1. GeSi<sub>2</sub> (I-4m2), under biaxial strain of -2% in the (001) plane: PET-MAD-S 1.6 (machine-learned potential) Tr(κ<sub>L</sub>)/3 at 300 K 81.15 W m-1 K-1, basal-plane (⊥ c) lattice thermal conductivity at T = 300 K 87.71 W m-1 K-1, direction-averaged lattice contribution to the thermal conductivity at 300 K with every element isotopically pure 92.41 W m-1 K-1
2. Na3Ag3Sb2 (R-3m): r²SCAN Tr(κ<sub>L</sub>)/3 at 300 K 0.578 W m-1 K-1, basal-plane (⊥ c) lattice thermal conductivity at T = 300 K 0.649 W m-1 K-1, lattice thermal conductivity κ<sub>L</sub> along c at 300 K 0.434 W m-1 K-1, direction-averaged lattice contribution to the thermal conductivity at 300 K with every element isotopically pure 0.578 W m-1 K-1
3. Mg<sub>2</sub>HfO<sub>4</sub> (C2/m): PET-OMAD-S (machine-learned potential) Tr(κ<sub>L</sub>)/3 at 300 K 12.57 W m-1 K-1, direction-averaged lattice contribution to the thermal conductivity at 300 K with every element isotopically pure 12.66 W m-1 K-1
4. SnSiO<sub>4</sub> (Cmmm), +1.5% shear deformation between [001] and [010]: PET-OMat-S (machine-learned potential) Tr(κ<sub>L</sub>)/3 at 300 K 22.96 W m-1 K-1, direction-averaged lattice contribution to the thermal conductivity at 300 K with every element isotopically pure 23.75 W m-1 K-1
5. silicon (Si) (P2<sub>1</sub>/m), at a pressure of 2 GPa: GGA-PBEsol (remark: doubtful: two programs disagree under PBEsol) Tr(κ<sub>L</sub>)/3 at 300 K 37.89 W m-1 K-1, direction-averaged lattice contribution to the thermal conductivity at 300 K with every element isotopically pure 38.83 W m-1 K-1 [expt.: Si (diamond, Fd-3m) at ambient pressure: thermal conductivity 149 W/(m K) (298 K)]
6. CsAlSi (P-6m2): r²SCAN (remark: doubtful: two programs disagree under PBEsol) Tr(κ<sub>L</sub>)/3 at 300 K 10.37 W m-1 K-1, basal-plane (⊥ c) lattice thermal conductivity at T = 300 K 13.99 W m-1 K-1, lattice thermal conductivity κ<sub>L</sub> along c at 300 K 3.127 W m-1 K-1, direction-averaged lattice contribution to the thermal conductivity at 300 K with every element isotopically pure 10.47 W m-1 K-1
7. B<sub>3</sub>N<sub>2</sub>P (I-4m2), under biaxial strain of -0.75% in the (110) plane: PET-MAD-S 1.6 (machine-learned potential) Tr(κ<sub>L</sub>)/3 at 300 K 171.7 W m-1 K-1, basal-plane (⊥ c) lattice thermal conductivity at T = 300 K 198.5 W m-1 K-1, direction-averaged lattice contribution to the thermal conductivity at 300 K with every element isotopically pure 189.0 W m-1 K-1
8. Cd2HgSe3 (P-4m2): PET-OMat-S (machine-learned potential) Tr(κ<sub>L</sub>)/3 at 300 K 1.568 W m-1 K-1, basal-plane (⊥ c) lattice thermal conductivity at T = 300 K 1.711 W m-1 K-1, lattice thermal conductivity κ<sub>L</sub> along c at 300 K 1.281 W m-1 K-1, direction-averaged lattice contribution to the thermal conductivity at 300 K with every element isotopically pure 1.578 W m-1 K-1
9. LiTaIrGa (F-43m): r²SCAN Tr(κ<sub>L</sub>)/3 at 300 K 26.54 W m-1 K-1, direction-averaged lattice contribution to the thermal conductivity at 300 K with every element isotopically pure 27.25 W m-1 K-1
10. InGa<sub>2</sub>P<sub>3</sub> (P6<sub>3</sub>mc): PET-OMAD-S (machine-learned potential) Tr(κ<sub>L</sub>)/3 at 300 K 35.50 W m-1 K-1, basal-plane (⊥ c) lattice thermal conductivity at T = 300 K 38.94 W m-1 K-1, lattice thermal conductivity κ<sub>L</sub> along c at 300 K 28.62 W m-1 K-1, direction-averaged lattice contribution to the thermal conductivity at 300 K with every element isotopically pure 36.93 W m-1 K-1
11. ZnCdTe2 (P-4m2), 3 + 3 superlattice: GGA-PBEsol Tr(κ<sub>L</sub>)/3 at 300 K 4.503 W m-1 K-1, basal-plane (⊥ c) lattice thermal conductivity at T = 300 K 4.930 W m-1 K-1, lattice thermal conductivity κ<sub>L</sub> along c at 300 K 3.649 W m-1 K-1, direction-averaged lattice contribution to the thermal conductivity at 300 K with every element isotopically pure 4.589 W m-1 K-1 [expt.: Cd0.5Zn0.5Te (alloy, F-43m): thermal conductivity 2.473 W/(m K) (295 K, photopyroelectric diffusivity and effusivity)]
12. Y<sub>2</sub>CN<sub>2</sub>O<sub>2</sub> (P-3m1), under biaxial strain of +3% in the (0001) plane: PET-OMAD-S (machine-learned potential) Tr(κ<sub>L</sub>)/3 at 300 K 4.689 W m-1 K-1, basal-plane (⊥ c) lattice thermal conductivity at T = 300 K 5.361 W m-1 K-1, lattice thermal conductivity κ<sub>L</sub> along c at 300 K 3.345 W m-1 K-1, direction-averaged lattice contribution to the thermal conductivity at 300 K with every element isotopically pure 4.691 W m-1 K-1
13. LiBa<sub>2</sub>AgAs<sub>2</sub> (P-6m2): r²SCAN (remark: doubtful: two programs disagree under PBEsol) Tr(κ<sub>L</sub>)/3 at 300 K 2.224 W m-1 K-1, basal-plane (⊥ c) lattice thermal conductivity at T = 300 K 2.524 W m-1 K-1, lattice thermal conductivity κ<sub>L</sub> along c at 300 K 1.623 W m-1 K-1, direction-averaged lattice contribution to the thermal conductivity at 300 K with every element isotopically pure 2.247 W m-1 K-1
14. InGaAl₂Sb₄ (P4̄2m, #111): GGA-PBEsol (remark: doubtful) Tr(κ<sub>L</sub>)/3 at 300 K 16.18 W m-1 K-1, basal-plane (⊥ c) lattice thermal conductivity at T = 300 K 16.31 W m-1 K-1, lattice thermal conductivity κ<sub>L</sub> along c at 300 K 15.92 W m-1 K-1, direction-averaged lattice contribution to the thermal conductivity at 300 K with every element isotopically pure 16.33 W m-1 K-1
15. SrBaSSe (R3m): PET-OMat-S (machine-learned potential) Tr(κ<sub>L</sub>)/3 at 300 K 3.429 W m-1 K-1, basal-plane (⊥ c) lattice thermal conductivity at T = 300 K 3.323 W m-1 K-1, lattice thermal conductivity κ<sub>L</sub> along c at 300 K 3.641 W m-1 K-1, direction-averaged lattice contribution to the thermal conductivity at 300 K with every element isotopically pure 3.462 W m-1 K-1
16. BeGeN<sub>2</sub> (I-42d), under biaxial strain of +1.6% in the (100) plane: PET-MAD-S 1.6 (machine-learned potential) Tr(κ<sub>L</sub>)/3 at 300 K 68.89 W m-1 K-1, basal-plane (⊥ c) lattice thermal conductivity at T = 300 K 67.43 W m-1 K-1, lattice thermal conductivity κ<sub>L</sub> along c at 300 K 71.81 W m-1 K-1, direction-averaged lattice contribution to the thermal conductivity at 300 K with every element isotopically pure 81.83 W m-1 K-1